First-principles data

- hcp lutecium: DFT (PBEsol) lattice constant a 3.449 Å, lattice constant c 5.358 Å, density 10.53 g/cm³, mean distance to the nearest neighbour 3.338 Å; vs experimental value: a = 3.503, c = 5.551 Å (hcp), density 9.849 g/cm³ (hcp, 298 K)
- tetragonal AlRuLa2O6 (space group P4/mmm, no. 123), at 3 gigapascals: DFT (PBEsol) lattice constant a 3.835 Å, lattice constant c 7.657 Å, density 7.399 g/cm³, mean distance to the nearest neighbour 2.047 Å, mean distance from the Ru site to its 6 nearest neighbours 1.944 Å
- RhSi (space group P21/c), -1.5% biaxial strain in the (100) plane: DFT (PBE) lattice constant a 4.670 Å, lattice constant b 4.537 Å, lattice constant c 5.552 Å, density 8.148 g/cm³, mean distance to the nearest neighbour 2.400 Å, shortest distance from Si to its first shell of neighbours 2.400 Å; vs experimental value: RhSi (P21/c): a = 4.588, b = 4.568, c = 5.535 Å (on the paper's own axes); unstrained RhSi (B20, P213): density 8.5 g/cm³ (X-ray density)
- SrHgPBr (space group Pmm2), +2% uniaxial strain along [001]: DFT (PBE) lattice constant a 4.528 Å, lattice constant b 6.104 Å, lattice constant c 4.698 Å, density 5.104 g/cm³, mean distance to the nearest neighbour 2.806 Å, shortest distance from Sr to its first shell of neighbours 3.075 Å
- monoclinic BiGaFe3Cr3 (space group Pm, no. 6), uniaxial [100] strain of -4.5%: DFT (PBEsol) (remark: doubtful) lattice constant a 5.067 Å, lattice constant b 4.156 Å, lattice constant c 5.352 Å, density 9.628 g/cm³, mean distance to the nearest neighbour 2.402 Å, shortest distance from Fe to its first shell of neighbours 2.276 Å
- trigonal MoWS3Te (space group P3m1, no. 156): PBE+D3(BJ) lattice constant a 3.230 Å, lattice constant c 12.52 Å, density 7.392 g/cm³, mean distance to the nearest neighbour 2.461 Å, shortest distance from Mo to its first shell of neighbours 2.397 Å, longest distance from Mo to its first shell of neighbours 2.702 Å
- CoNi2Si6 (space group I4/mmm), -1% biaxial strain in the (110) plane: DFT (PBE) lattice constant a 3.826 Å, lattice constant c 15.98 Å, density 4.896 g/cm³, mean distance to the nearest neighbour 2.318 Å, shortest distance from Ni to its first shell of neighbours 2.322 Å, longest distance from Ni to its first shell of neighbours 2.356 Å
- tetragonal AlIn5P6 (space group P-4m2, no. 115): DFT (PBEsol) lattice constant a 4.109 Å, lattice constant c 17.40 Å, density 4.449 g/cm³, mean distance to the nearest neighbour 2.503 Å